DFT results

Task: estimate the r²SCAN with the gap of HSE06, with independent particles result for Zn<sub>2</sub>ZrTiN<sub>4</sub> (Pc, monoclinic).
Answer: film's extinction coefficient k at 248 nm 1.34 and film's refractive index n at 248 nm 2.87

Q: What does DFT (r2SCAN) give for Ag<sub>3</sub>SbTe<sub>4</sub>(110) surface (I-42m, tetragonal) (remark: perhaps lowered by a distortion)?
A: The surface energy is 0.24 J/m².

Q: What does DFT (r2SCAN) give for RbAuZn(10-12) surface (P-3m1, trigonal) (remark: perhaps lowered by a distortion)?
A: The surface energy is 0.36 J/m².

Measurements on ScAl3 (Pm-3m) find a shear modulus of 68 GPa and a Young's modulus of 166 GPa (295 K).
Task: estimate the DFT (r2SCAN) result for ScAl3 (R-3m).
Answer: shear modulus 74 GPa and Young's modulus 176 GPa

Q: What does DFT (r2SCAN) give for Sr<sub>3</sub>Hg<sub>3</sub>Sb<sub>4</sub> (P2/m, monoclinic)?
A: The free path beyond which half of the heat is carried at 300 K by the Boltzmann equation in r2SCAN is 18.2 nm and the share of the heat-carrying phonons' scattering that is by four-phonon collisions at 300 K by the Boltzmann equation in r2SCAN is 11.8 %.

Q: What does DD-r²SCANH with spin-orbit coupling give for LaAcO2Te (I4mm)?
A: The excess of the least direct gap over the band gap by DD-r2SCANH is 0.10 eV.

Task: estimate the r²SCAN, Reuss's bound at 300 K result for Cu<sub>3</sub>Si (Pmmn, orthorhombic).
Answer: Reuss bulk modulus at 300 K by r2SCAN 149.8 GPa

Q: What does DFT (r2SCAN) give for CuFe<sub>6</sub>Ga<sub>2</sub>Ge<sub>2</sub>Te<sub>6</sub> (P-3m1, trigonal)?
A: The computed band gap is 0.00 eV.

Q: What does DFT (r2SCAN) give for Na<sub>9</sub>Be<sub>3</sub>B<sub>10</sub>O<sub>21</sub>(BO<sub>3</sub>) (R3, rhombohedral)?
A: The static permittivity is 5.3.

Task: estimate the r²SCAN+rVV10 result for TlNbI<sub>2</sub>Br<sub>4</sub> (P1, triclinic).
Answer: net moment 0.00 μB per atom

Task: estimate the r²SCAN+U result for Cs<sub>2</sub>CoSnO<sub>4</sub> (I-4, tetragonal) (remark: the magnetic order is undecided).
Answer: net moment 0.00 μB per atom

Task: estimate the r²SCAN, of the electrons alone, at long wavelengths result for scheelite-type DyNbO<sub>4</sub>.
Answer: birefringence 0.068 and refractive index 2.110

Q: What does hybrid DFT (HSE06) give for CaScTaNbO3N3 (R3)?
A: The computed band gap is 3.60 eV.

Q: What does DFT (r2SCAN) give for GeB<sub>5</sub>As<sub>4</sub> (I-4, tetragonal)?
A: The bulk modulus is 137 GPa.

Q: What does Boltzmann equation in PET-MAD, on a structure that the potential relaxed and DFT didn't give for HgZnTe<sub>2</sub> (R3m, rhombohedral) (temperature: 300)?
A: The mean lattice thermal conductivity at 300 K by the Boltzmann equation in a learned potential is 2.11 W/(m K), the lattice thermal conductivity in its best direction at 300 K by the Boltzmann equation in a learned potential is 2.35 W/(m K), the lattice thermal conductivity in its worst direction at 300 K by the Boltzmann equation in a learned potential is 1.62 W/(m K), the ratio of the best direction's lattice thermal conductivity to the worst's at 300 K by the Boltzmann equation in a learned potential is 1.45, the mean lattice thermal conductivity with one isotope of each element at 300 K by the Boltzmann equation in a learned potential is 2.13 W/(m K) and the mean width of the phonons, as a share of their frequency, at 300 K by the Boltzmann equation in a learned potential is 3.69 %.

Q: What does DFT (r2SCAN) give for Ni<sub>8</sub>Pt(011) surface (Immm, orthorhombic)?
A: The surface energy is 1.88 J/m².

In the lab, ZnO (hexagonal, P63mc) shows a thermal conductivity of 54 W/(m K) (300 K, mean over crystal axes).
Q: What does Boltzmann equation in r²SCAN give for ZnO (F-43m, cubic) (temperature: 300)?
A: The mean lattice thermal conductivity in r2SCAN at 300 K is 53.2 W/(m K), the lattice thermal conductivity in its worst direction at 300 K by the Boltzmann equation in r2SCAN is 53.15 W/(m K), the ratio of the best direction's lattice thermal conductivity to the worst's at 300 K by the Boltzmann equation in r2SCAN is 1.00, the mean width of the phonons, as a share of their frequency, at 300 K by the Boltzmann equation in r2SCAN is 0.72 % and the share of the lattice thermal conductivity that is tunnelling between modes at 300 K by the Boltzmann equation in r2SCAN is 0.50 %.

Measurements on SrY2O4 (Pnma) find a band gap of 6.1 eV (vacuum-ultraviolet reflectance).
Q: What does hybrid DFT (HSE06) give for SrY2O4 (Pnma)?
A: The computed band gap is 5.30 eV.

Q: What does Boltzmann equation in r²SCAN+U give for Nd<sub>3</sub>Ni<sub>2</sub>TaO<sub>9</sub> (P2<sub>1</sub>/c, monoclinic) (temperature: 300)?
A: The mean width of the phonons, as a share of their frequency, in r2SCAN+U at 300 K is 2.4 % and the share of the lattice thermal conductivity that is tunnelling between modes at 300 K by the Boltzmann equation in r2SCAN+U is 20.93 %.

Q: What does DFT (r2SCAN) give for GaAl<sub>3</sub>As<sub>4</sub> (I-42m, tetragonal) (temperature: 300)?
A: The lattice thermal conductivity in its best direction at 300 K by the Boltzmann equation in r2SCAN is 47.69 W/(m K), the mean lattice thermal conductivity with one isotope of each element at 300 K by the Boltzmann equation in r2SCAN is 47.84 W/(m K), the share of the heat-carrying phonons' scattering that is by four-phonon collisions at 300 K by the Boltzmann equation in r2SCAN is 10.4 %, the free path beyond which half of the heat is carried at 300 K by the Boltzmann equation in r2SCAN is 358.9 nm, the lattice thermal conductivity along a at 300 K by the Boltzmann equation in r2SCAN is 47.69 W/(m K) and the lattice thermal conductivity along b at 300 K by the Boltzmann equation in r2SCAN is 47.69 W/(m K).

Q: What does r²SCAN+rVV10 give for the (110) surface of CuIn3Se5 (P1)?
A: The surface energy is 0.57 J/m².

Task: estimate the DFT (r2SCAN) result for the (100) surface of Zn4Si10O23F2 (P21212).
Answer: surface energy 0.95 J/m²

Q: What does DFT (r2SCAN) give for KAg<sub>3</sub>Au<sub>2</sub>(20-21) surface (P6/mmm, hexagonal)?
A: The work function is 3.53 eV.

Task: estimate the DFT (r2SCAN) result for Fe<sub>3</sub>Co<sub>2</sub>Ir<sub>3</sub> (R-3m, rhombohedral).
Answer: energy of formation -0.11 eV per atom